Simulation summary

trigonal GeSi₃ (P3m1, no. 156) | B3LYP | calculated band gap: 1.68 eV
α′-InAg₃, under biaxial strain of +0.8% in the (111) plane | GGA-PBE | mean Fermi velocity: 11.76 10⁵ m/s | mean in-plane stress, positive in tension: 0.464 GPa
cubic NaSb (F-43m, no. 216) | AM05 (remark: doubtful: it includes the strain energy of another functional's geometry) | energy of formation: 0.70 eV/atom; vs measured: NaSb (P21/c): formation enthalpy = -66.2 kJ/mol (at 298 K)
tetragonal Mg₄SSeTe₂ (P4mm, no. 99) | GGA-PBE | volume: 23.3 Å³/atom
tetragonal Al₂YLaO₆ (I-42m, no. 121), under biaxial strain of -3% in the (001) plane | optB86b-vdW | mean electron mass: 0.65 m_e
monoclinic PtHfS₂Se₂ (Pm, no. 6), +4.5% shear deformation between [010] and [100] | GGA-PBEsol | mean electron mass: 0.50 m_e
trigonal Ti₃Sr₂BaO₉ (P-3m1, no. 164) | MACE-MPA-0+D3(BJ) (machine-learned potential) (remark: without LO-TO splitting) | top optical phonon: 796 cm-1
monoclinic SnGeSi₆ (Cm, no. 8) | LDA | volume: 21.3 Å³/atom